compound & symmetry & case & method & calculated energy band gap [eV] & experiment \\
\hline
ScGaO$_3$ & R3c & - & HSEsol & 5.2 & - \\
GaAs & F$\bar{4}$3m & with the lattice vectors of GaP & HSE03 & 1.7 & unstrained GaAs (zincblende, F-43m): band gap 1.43 eV \\
cubic LaAlO$_3$ & Pm$\bar{3}$m & under an applied pressure of 9 GPa & GW (G0W0 from PBE) & 4.9 & LaAlO3 (amorphous) at ambient pressure: band gap 5.6 eV \\
Hf$_4$PdGe$_8$ & Pmm2 & under an applied pressure of 5 GPa & DFT-PBE & 0.0 & - \\
Cd$_5$S$_2$SeTe$_2$ & R3m & -2.25% uniaxial deformation along [0001] & DFT (LDA) & 0.0 & - \\
β-quartz SiO$_2$ & - & - & GLLB-SC & 9.8 & SiO2 (quartz, P3121): band gap 9.0 eV (approximate) \\
RbLaAl2Ge2 & Pmm2 & - & DFT-PBE & 0.0 & - \\
Ta$_3$Nb$_4$N$_7$ & I4/mmm & under biaxial strain of -3% in the (001) plane, other dimensions fixed & DFT-PBE & 0.0 & - \\
ordered Cd$_{0.5}$Zn$_{0.5}$Se & P$\bar{4}$m2 & under biaxial strain of +3% in the (001) plane, other dimensions fixed & DFT (LDA) & 0.4 & unstrained Cd0.5Zn0.5Se (alloy, F-43m): band gap 2.1 eV (experimental value quoted from Adachi's 2009 compilation) \\
HfSnO$_4$ & P$\bar{4}$m2 & - & GW (G0W0 from PBE) & 2.9 & - \\
B2 MgSc & - & -0.8% uniaxial deformation along [110] & MS2 & 0.0 & - \\
zinc-blende GaP & - & - & GW (G0W0 from PBE) & 2.1 & band gap 2.24 eV (sphalerite, 298 K) \\
Sn$_7$C & P3m1 & - & DFT (r2SCAN) & 0.0 & - \\
PbAl$_2$HfO$_6$ & P4/mmm & - & HSEsol & 3.2 & - \\
SnSrTi$_2$O$_6$ & P4/mmm & - & GW (G0W0 from PBE) & 2.9 & - \\
In4P3As & Amm2 & - & HSE06@PBE & 1.0 & - \\